Simulation summary

With optB88-vdW, we obtain for LaB2 [P6/mmm, #191] a lowest optical phonon at the zone centre (negative if imaginary) of 272.9 cm⁻¹. With DFT-PBE, we obtain for ilmenite-type ZnSiO3 [R-3] an energy relative to the C2/m structure of -75.27 meV/atom. With PBE+rVV10L, we obtain for Ta2O5 [Cmmm] (+1.6% uniaxial strain along [010]) a theoretical smallest direct gap of 2.876 eV. As measured, unstrained Ta2O5 (Amm2) has a band gap of 4.0 eV (powder, diffuse reflectance). Calculations on Mn3CdZn2 [Cmmm, #65] with MACE-MPA-0 (machine-learned potential) yield a shear modulus (Hill average) of 45.93 GPa, a Young's modulus (Hill average) of 117.6 GPa, a Poisson's ratio (Hill average) of 0.280, a longitudinal speed of sound in a polycrystal of 4.473 km/s, a transverse speed of sound in a polycrystal of 2.471 km/s and an elastic Debye temperature of 332.3 K. With PBE+U, we obtain for Fe9Ni3O16 [Pmm2, #25] a lattice constant a of 6.061 Å, a lattice constant b of 6.092 Å and a lattice constant c of 8.445 Å. Calculations on a sheet of Zr2S3Se with HSEsol yield a theoretical band gap of 1.43 eV. Calculations on AgKBr2 [P4/mmm, #123] with PBE+D3(BJ) yield a volume of 25.9 Å³/atom. Calculations on Ga2PSb [P-4m2, #115] with MACE-MPA-0+D3(BJ) (machine-learned potential) (remark: without LO-TO splitting) yield a highest zone-center phonon frequency of 335 cm-1. With vdW-DF2, we obtain for In2GaAs3 [Imm2, #44] (shear strain of +6.75% between the [001] and [100] directions) an energy relative to the unstrained cell of 12.84 meV/atom and a shear stress of 2.014 GPa. Calculations on wurtzite LiF (under biaxial strain of +2% in the (11-20) plane, other dimensions fixed) with DFT-PBEsol (remark: without LO-TO splitting) yield a highest zone-center phonon frequency of 516 cm-1. In the lab, unstrained LiF (Fm-3m) shows a highest zone-centre phonon of 305.2 cm⁻¹. Calculations on CuPt-ordered AlGaAs2 [R3m] with SevenNet-0+D3(BJ) (machine-learned potential) yield a bulk modulus of 70 GPa. Calculations on NiAs-type BaO [P63/mmc] with MACE-MPA-0 (machine-learned potential) yield a volume of 21.6 Å³/atom. With DFT-PBEsol, we obtain for TiSiO4 [Cmmm] a bulk modulus of 257 GPa. Calculations on W7Cr [C2/m, #12] with PET-OMat-S (machine-learned potential) yield a volume of 15.7 Å³/atom. With r2SCAN+rVV10, we obtain for CdO [P4/nmm, #129] (remark: doubtful) a density of states within about 0.2 eV of the Fermi level of 0.091 states/eV per atom. With DFT-PBEsol, we obtain for Cd3SeTe2 [Imm2, #44] (+2.25% isotropic strain within the (001) plane) a mean electron effective mass of 0.05 m_e. Calculations on ZrSn3Te8 [R-3m, #166] with PET-OMAD-S (machine-learned potential) yield a bulk modulus of 28 GPa. With DFT-PBE, we obtain for Ba2ScTaO6 [P4/mmm] a theoretical band gap of 1.12 eV. In the lab, Ba2ScTaO6 (Fm-3m) shows a band gap of 4.66 eV (powder, diffuse reflectance). Calculations on a 2D sheet of HgGeSe2 with DFT-PBE (remark: doubtful) yield an electron affinity of 5.32 eV. Calculations on PtTe2 [Pa-3, #205] with PET-OMat-S (machine-learned potential) yield a shear modulus (Hill average) of 18.56 GPa, a Young's modulus (Hill average) of 51.95 GPa, an elastic constant C11 of 109.5 GPa, an elastic constant C12 of 74.97 GPa, an elastic constant C44 of 19.47 GPa and a Poisson's ratio (Hill average) of 0.400. Calculations on a sheet of NiO (-2% biaxial strain in its plane) with DFT-HSE06 (remark: doubtful: the cells may be in different spin or electronic states, so their differences needn't come from the stated change) yield a largest spin moment on one atom of 0.000 μB. Calculations on NiAl2 [Fm-3m, #225] with DFT-PBEsol yield a lowest optical phonon at the zone centre (negative if imaginary) of 277.7 cm⁻¹. Calculations on LuMnCo [Imma, #74] with SevenNet-0 (machine-learned potential) (remark: not the ground state) yield a volume of 15.1 Å³/atom. Calculations on α-ZrNI [Pmmn, #59] with PBE+D3(BJ) yield a mean electron effective mass of 0.41 m_e.